Computed values

formula & method & remark & static relative permittivity & experiment \\
\hline
chalcopyrite CuGaS2 & PBE & doubtful & 11.5 & static permittivity 9.53 (average over crystal directions) \\